crystal; space group; experiment; method; result
Sr2ZnMoO6; No. 87; band gap 2.7 eV (powder, diffuse reflectance); HSE; calculated electronic band gap 3.65 eV
ZnAl4; No. 166; -; r²SCAN; magnetic moment 0.00 μB per atom